- ordered In0.5Al0.5Sb in P-4m2, #115, at 1 GPa: LAK volume 33.2 Å³ per atom
- FrGaO2 in I-42d, #122: r²SCAN0 volume 18.2 Å³ per atom
- Nb3IrPt2 in P4/mmm, #123: r2SCAN volume 16.1 Å³ per atom
- MoP in P-6m2: LDA volume 14.0 Å³ per atom [experimental value: volume 14.35 Å³/atom (diffraction)]
- CsC2 in I4/mmm, #139: r²SCAN+SOC volume 29.6 Å³ per atom
- Mg2BeCd3Te6 in P3m1, #156: r²SCAN+SOC volume 32.7 Å³ per atom
- ordered HgS0.75Te0.25 in Pmn21, #31: Stillinger-Weber (force field) volume 27.0 Å³ per atom
- Ta3Si in Pm-3m, #221: PET-OMat-S (machine-learned potential) volume 17.0 Å³ per atom
- ScPt2Si2 in I4/mmm, #139: SevenNet-l3i5 (machine-learned potential) volume 16.6 Å³ per atom
- V3GeS8 in Immm, #71: r2SCAN volume 18.6 Å³ per atom
- FeCo2Ga in Fm-3m: PET-OMat-S (machine-learned potential) volume 11.7 Å³ per atom [experimental value: volume 11.80 Å³/atom (diffraction)]
- V2B3 in Cmcm, #63, biaxially strained by +1% in the (001) plane: HSE06 volume 8.2 Å³ per atom [experimental value: unstrained V2B3 (Cmcm): volume 8.41 Å³/atom (diffraction)]